DFT results

cubic Ca2Ge by HSE -> calculated minimum direct energy gap 1.08 eV
Li6Nb2O7 (space group P-1) by HSE -> calculated minimum direct energy gap 1.45 eV, calculated electronic band gap Eg with SOC included 1.29 eV
SbAsO4 (space group P2_1/m) by HSE -> calculated minimum direct energy gap 4.93 eV
K2VSbSe2S3 (space group P2_1/m) by r²SCAN+rVV10 -> calculated minimum direct energy gap 1.71 eV
Ca3MgHfSi3O12 (space group Ia-3) by HSE -> calculated minimum direct energy gap 5.95 eV
SiO2 (space group C2/m) by HSE -> calculated minimum direct energy gap 7.34 eV [experiment: SiO2 (P42/mnm): optical gap 8.75 eV (single crystal, 290 K, optical absorption threshold)]
CuAu-ordered Ga2SbAs (space group P-4m2) by r²SCAN+rVV10 -> calculated minimum direct energy gap 0.30 eV [experiment: GaAs0.5Sb0.5 (alloy, F-43m): band gap 0.81 eV]
K4(HNO3)3(NO3)4 (space group P1) by HSE -> calculated minimum direct energy gap 4.45 eV